Calculated properties

r2SCAN meta-GGA gives AlGaS2Se [No. 9] an atomic volume of 24.7 Å³ per atom.
r2SCAN meta-GGA predicts that Hf3ZrTi4Mn4Ru4 [No. 215] (remark: doubtful) has an atomic volume of 15.3 Å³ per atom.
r2SCAN meta-GGA predicts that InGa4P3As2 [No. 44] has an atomic volume of 22.3 Å³ per atom.
PET-OMat-S+D3(BJ) (machine-learned potential) predicts that CsLiCu2Br4 [No. 23] has an atomic volume of 30.5 Å³ per atom.
vdW-DF2 gives Pd2Ni3GeSi3 [No. 38] an atomic volume of 14.6 Å³ per atom.
DFT (PBEsol) gives Au3TaSe3S [R3m] an atomic volume of 26.6 Å³ per atom.
DFT (PBEsol) predicts that Ti6CoSe2 [No. 189] has an atomic volume of 15.0 Å³ per atom.
r2SCAN meta-GGA predicts that BaSrGeAs2 [No. 4] has an atomic volume of 30.0 Å³ per atom.
r²SCAN+SOC gives BaSrZn6In [No. 156] an atomic volume of 22.1 Å³ per atom.
PET-OMat-S+D3(BJ) (machine-learned potential) predicts that Hg2ZnSeTe2 [No. 8] has an atomic volume of 30.7 Å³ per atom.
DFT (PBEsol) gives Al5GaN2As4 [No. 8] an atomic volume of 18.2 Å³ per atom.
BEEF-vdW predicts that Sb4Te3 [No. 166] has an atomic volume of 34.4 Å³ per atom.
Experimentally, Au3Cu (Pm-3m) has a volume of 17.07 Å³/atom (diffraction). r2SCAN meta-GGA predicts that Au3Cu [No. 59] has an atomic volume of 16.2 Å³ per atom.
MACE-MPA-0 (machine-learned potential) predicts that SrY4Rh5 [P4/mmm] has an atomic volume of 21.0 Å³ per atom.
r2SCAN meta-GGA predicts that Sc10Ag8TlCd [No. 139] has an atomic volume of 20.5 Å³ per atom.
HSE06 hybrid DFT predicts that K2CdCl4 [C2/m] has an atomic volume of 28.5 Å³ per atom.
rev-vdW-DF2 predicts that Zr4O4Te3S [No. 107] has an atomic volume of 19.0 Å³ per atom.
r²SCAN+SOC predicts that LaIrIn2 [No. 63] has an atomic volume of 23.4 Å³ per atom.
In the lab, Fe3C (Pnma) shows a volume of 9.69 Å³/atom (260 K, diffraction). DFT (PBEsol) gives cementite (Fe3C) [Pnma] an atomic volume of 9.0 Å³ per atom.
PET-OMat-S+D3(BJ) (machine-learned potential) predicts that TiBr2 [No. 8] has an atomic volume of 22.3 Å³ per atom.
r2SCAN meta-GGA predicts that Zr3MoZn2 [No. 65] has an atomic volume of 18.5 Å³ per atom.
r2SCAN meta-GGA gives Ti2Ag [No. 139] an atomic volume of 17.1 Å³ per atom.
rev-vdW-DF2 predicts that ordered ScTe0.75S2.25 [No. 8] has an atomic volume of 20.4 Å³ per atom.
DFT (PBEsol) gives Nb2Te3 [No. 12] an atomic volume of 23.7 Å³ per atom.
PET-OMat-S (machine-learned potential) predicts that LaNi2SbN [Cmcm] has an atomic volume of 16.5 Å³ per atom.
PET-OMAD-S+D3(BJ) (machine-learned potential) gives Cd4SeS2Te [Cm] an atomic volume of 26.9 Å³ per atom.
r2SCAN meta-GGA predicts that Co2AlGa [Fm-3m] has an atomic volume of 11.4 Å³ per atom.
MACE-MPA-0 (machine-learned potential) gives Hf8Al [I4/mmm] an atomic volume of 21.4 Å³ per atom.
DFT (PBEsol) predicts that Ca2Cu2Ga [No. 71] has an atomic volume of 20.0 Å³ per atom.
DFT-LDA predicts that Ga2PbBr6 [No. 146] has an atomic volume of 29.1 Å³ per atom.
PET-OMat-S+D3(BJ) (machine-learned potential) gives Ba4SnGeBi4 [No. 8] an atomic volume of 37.6 Å³ per atom.
DFT (PBEsol) predicts that MoCoGe4 [No. 26] has an atomic volume of 14.6 Å³ per atom.